DFT results

Formula & Space group & Case & Functional & Remark & Result & measured \\
\hline
rhombohedral indium tungsten oxide In₆WO₁₂ & R3̄, rhombohedral & -1% uniaxial strain along [1-100] & r²SCAN & - & V/N 12.4 Å³ per atom & unstrained In6WO12 (R-3): volume 12.19 Å³/atom (diffraction) \\
orthorhombic Fe₂SSe & I2₁2₁2₁, orthorhombic & on the lattice of Mn2SSe & GGA-PBE & - & magnetic moment per atom 0.00 μB per atom & - \\
gallium sulfide GaS & - & two-dimensional crystal & GGA-PBEsol & - & electron affinity χ 3.76 eV & - \\
cubic Na₄H₃F & Pm3̄m, cubic & - & rev-vdW-DF2 & - & effective mass of electrons 0.42 m₀ & - \\
monoclinic indium selenide In₆Se₇ & P2₁/m, monoclinic & - & r2SCAN+rVV10 & doubtful: the gap is so narrow that the bands may be crossed or inverted & calculated min. direct gap 0.033 eV & smallest direct gap 0.77 eV (300 K, microthermoreflectance) \\
orthorhombic ZnCdSeTe & Pmm2, orthorhombic & +1% uniaxial strain along [010] & PBE+D3(BJ) & - & calculated min. direct gap 0.645 eV & - \\
orthorhombic gallium vanadium oxide GaVO₄ & Cmmm, orthorhombic & - & PET-OMAD-S (machine-learned potential) & - & V/N 9.8 Å³ per atom & - \\
orthorhombic GaAl₂ intermetallic & Cmcm, orthorhombic & - & PET-MAD-S 1.6 (machine-learned potential) & - & ΔEf 0.06 eV per atom & - \\